Computed values

Calculations on Ta3Co5 [Cmmm] with r2SCAN yield a unit-cell parameter a of 6.835 angstrom, a b-axis length of 7.794 angstrom, a lattice parameter c of 3.878 angstrom, a crystallographic density D_x of 13.46 g/cc, an average nearest-neighbour interatomic distance of 2.513 angstrom and a shortest bond length from Co to its first coordination sphere of 2.466 angstrom. Calculations on LiCuZnHfS4 [P222] (+2% uniaxial strain along [010]) with HSE06 yield a unit-cell parameter a of 5.376 angstrom, a b-axis length of 5.623 angstrom, a lattice parameter c of 5.506 angstrom, a crystallographic density D_x of 4.415 g/cc, an average nearest-neighbour interatomic distance of 2.372 angstrom and a shortest bond length from Li to its first coordination sphere of 2.410 angstrom. Calculations on RuNiCu [Imm2] (uniaxial strain ∥ [010]: +1.6%) with r2SCAN yield a unit-cell parameter a of 2.516 angstrom, a b-axis length of 3.695 angstrom, a lattice parameter c of 7.740 angstrom, a crystallographic density D_x of 10.30 g/cc, an average nearest-neighbour interatomic distance of 2.516 angstrom and a shortest bond length from Cu to its first coordination sphere of 2.516 angstrom. Calculations on Mg3HfTi2Ag6 [Cmmm] (uniaxial strain ∥ [100]: -1%) with r2SCAN yield a unit-cell parameter a of 4.304 angstrom, a b-axis length of 13.01 angstrom, a lattice parameter c of 7.694 angstrom, a crystallographic density D_x of 7.668 g/cc, an average nearest-neighbour interatomic distance of 2.867 angstrom and a shortest bond length from Mg to its first coordination sphere of 2.858 angstrom. With PBEsol, we obtain for PdNi7Ge4 [P-3m1] a unit-cell parameter a of 3.993 angstrom, a lattice parameter c of 10.27 angstrom, a crystallographic density D_x of 9.455 g/cc and an average nearest-neighbour interatomic distance of 2.380 angstrom. Calculations on PdSiTe [Pca2_1] ((100) biaxial strain, ε = +1%) with r2SCAN yield a unit-cell parameter a of 6.174 angstrom, a b-axis length of 6.386 angstrom, a lattice parameter c of 6.247 angstrom, a crystallographic density D_x of 7.069 g/cc, an average nearest-neighbour interatomic distance of 2.498 angstrom and a shortest bond length from Te to its first coordination sphere of 2.612 angstrom. With r2SCAN, we obtain for Y6As2SbBi3 [C2/m] a unit-cell parameter a of 18.93 angstrom, a b-axis length of 4.327 angstrom, a lattice parameter c of 8.708 angstrom, a crystallographic density D_x of 6.860 g/cc, an average nearest-neighbour interatomic distance of 2.999 angstrom and a lattice angle β of the conventional cell of 103.6 °. With HSE06+D3, we obtain for bcc SF6 (remark: doubtful: two programs disagree under rev-vdW-DF2) a unit-cell parameter a of 5.768 angstrom. When it is measured, a = 5.89 Å (190 K, neutron powder diffraction). With PBEsol, we obtain for ScCo2Sn [Fm-3m] a unit-cell parameter a of 6.119 angstrom, a crystallographic density D_x of 8.162 g/cc and an average nearest-neighbour interatomic distance of 2.650 angstrom. As measured, it has a = 6.19 Å (298 K). Calculations on Ba2Ag6In [P-3m1] with r2SCAN yield a unit-cell parameter a of 6.406 angstrom, a lattice parameter c of 6.320 angstrom, a crystallographic density D_x of 7.664 g/cc and an average nearest-neighbour interatomic distance of 2.986 angstrom. Calculations on Y3Cu4Ge4 [Immm] with r2SCAN yield a unit-cell parameter a of 4.187 angstrom, a b-axis length of 6.624 angstrom, a lattice parameter c of 13.88 angstrom, a crystallographic density D_x of 7.002 g/cc and an average nearest-neighbour interatomic distance of 2.616 angstrom. With r2SCAN, we obtain for MoPt2 [Immm] ((010) biaxial strain, ε = +1%) a unit-cell parameter a of 2.784 angstrom, a b-axis length of 3.917 angstrom, a lattice parameter c of 8.390 angstrom, a crystallographic density D_x of 17.64 g/cc, an average nearest-neighbour interatomic distance of 2.743 angstrom and a shortest bond length from Mo to its first coordination sphere of 2.764 angstrom. Experiment gives MoPt2 (Immm) a = 2.748, b = 3.915, c = 8.238 Å (diffraction, on the paper's own axes). Calculations on GdYP2 [R-3m] (-1.2% biaxial strain in the (0001) plane) with PBEsol yield a unit-cell parameter a of 3.932 angstrom, a lattice parameter c of 19.69 angstrom, a crystallographic density D_x of 5.822 g/cc, an average nearest-neighbour interatomic distance of 2.798 angstrom, a shortest bond length from P to its first coordination sphere of 2.796 angstrom and a distance from P to its farthest first-shell neighbor of 2.806 angstrom. Calculations on Ge7Se6Te [C2/m] with r2SCAN yield a unit-cell parameter a of 17.52 angstrom, a b-axis length of 4.011 angstrom, a lattice parameter c of 9.809 angstrom, a crystallographic density D_x of 5.766 g/cc, an average nearest-neighbour interatomic distance of 2.765 angstrom and a lattice angle β of the conventional cell of 112.0 °. Calculations on CuFeBr2I2 [P1] ((001) biaxial strain, ε = +1%) with HSE06 yield a unit-cell parameter a of 6.371 angstrom, a b-axis length of 6.409 angstrom, a lattice parameter c of 6.940 angstrom, a crystallographic density D_x of 3.950 g/cc, an average nearest-neighbour interatomic distance of 2.451 angstrom and a shortest bond length from Cu to its first coordination sphere of 2.496 angstrom. With rVV10, we obtain for HfZrVS6 [Cm] (ferromagnetic) a unit-cell parameter a of 13.13 angstrom, a b-axis length of 3.592 angstrom, a lattice parameter c of 8.437 angstrom, a crystallographic density D_x of 4.434 g/cc, an average nearest-neighbour interatomic distance of 2.479 angstrom and a lattice angle β of the conventional cell of 105.0 °.